r2SCAN gives pyrite-type platinum diantimonide a cell volume per atom of 22.9 Å³/atom. As measured, PtSb2 (Pa-3) has a volume of 22.28 Å³/atom (diffraction).